Calculated properties

[r2SCAN] ordered NbPtGe0.5Si0.5 in Pmc21: volume = 15.6 Å³ per atom
[r2SCAN] Sr2Cu3O5 in Cmmm, -1.6% uniaxial strain along [100]: volume = 13.1 Å³ per atom
[GFN1-xTB (tight binding)] Ti5VC6 in C2/m, (100) biaxial strain, ε = -0.75%: volume = 9.4 Å³ per atom
[r2SCAN] Nb6FeBi2 in P-62m: volume = 18.9 Å³ per atom
[r2SCAN] Si3GeC4 in Amm2, at 3 GPa: volume = 11.0 Å³ per atom
[r2SCAN] Mn4GaIn in Cmmm: volume = 12.7 Å³ per atom
[LDA] ilmenite SnCdO3, -2% axial strain in the [11-20] direction: volume = 12.7 Å³ per atom
[r2SCAN+D4] ordered Mg0.8Zn0.2S in R-3m: volume = 17.1 Å³ per atom
[SevenNet-l3i5 (machine-learned potential)] Ni4Co in R-3m, +2.4% axial strain in the [0001] direction: volume = 10.9 Å³ per atom
[r2SCAN+rVV10] ZnPbSi4N2 in P-6m2: volume = 16.3 Å³ per atom
[SevenNet-l3i5 (machine-learned potential)] In3NP2 in P3m1, +1.6% biaxial strain in the (0001) plane: volume = 22.8 Å³ per atom
[MACE-MPA-0 (machine-learned potential)] MoCrO6 in P4/mmm, P = 2.5 GPa: volume = 13.4 Å³ per atom
[GFN1-xTB (tight binding)] Pd8Ag in I4/mmm: volume = 16.2 Å³ per atom
[MACE-MPA-0 (machine-learned potential)] AlGa2N3 in Cm, Cm ordering, 39% unlike pairs: volume = 11.4 Å³ per atom
[r2SCAN+D3(BJ)] Sn3Hf2S4Se6 in P3m1, (0001) biaxial strain, ε = +1.5%: volume = 25.1 Å³ per atom
[r2SCAN] Pd5Co in Cmmm: volume = 14.5 Å³ per atom
[HISS] UAsTe in P4/nmm: volume = 25.5 Å³ per atom [expt.: volume 25.36 Å³/atom (diffraction)]
[LDA] PbMoHf2 in P4/mmm: volume = 19.4 Å³ per atom
[EAM (force field)] TaNi3 in Pmmn: volume = 11.9 Å³ per atom [expt.: volume 12.34 Å³/atom (diffraction)]
[MACE-MPA-0 (machine-learned potential)] Cu2LuLaO6 in R32, P = 8 GPa: volume = 10.8 Å³ per atom
[AM05] wurtzite CdO, +1% axial strain in the [11-20] direction: volume = 16.4 Å³ per atom [expt.: unstrained CdO (Fm-3m): volume 12.95 Å³/atom (diffraction)]
[CHGNet 0.3.0 (machine-learned potential)] Cr2SrO5 in P21/m: volume = 14.0 Å³ per atom
[HSE06] NiWSe4 in P2/c, +1.5% uniaxial strain along [100]: volume = 18.8 Å³ per atom
[PET-OMat-S (machine-learned potential)] AlGa4N2P3 in R3m: volume = 16.8 Å³ per atom